1. NaSnO(AsO4) (space group C2/c, No. 15): DFT-HSE06 calculated direct band gap 4.20 eV, mass per unit volume 4.79 g/cm³, formation energy ΔEcp relative to the most competing phases -16 meV per atom
2. Rb3Br2Cl (space group I4/mmm): G₀W₀@r2SCAN quasi-particle gap from single-shot GW 7.55 eV
3. (10-10) ZnTi4N3 surface (space group P6_3/mmc, No. 194): RPBE ΔE_O (RPBE) -2.346 eV
4. Bi4Sb3S (space group Pm, No. 6): r2SCAN+rVV10 E_form -0.01 eV atom⁻¹
5. rock-salt PbSe (space group Fm-3m): r2SCAN+rVV10 bulk modulus B0 55 GPa; vs experiment: bulk modulus 47.9 GPa (rock salt, 298 K, high-pressure neutron powder diffraction)
6. Cu2AuAsTe4 (space group I-42m, No. 121): r2SCAN+rVV10 bulk modulus B0 60 GPa
7. LiScTe2 (space group P-3m1, No. 164): DFT-r2SCAN average volume per atom 26.0 A^3/atom
8. Zr6RuSb2 (space group P-62m, No. 189): DFT-r2SCAN average volume per atom 21.8 A^3/atom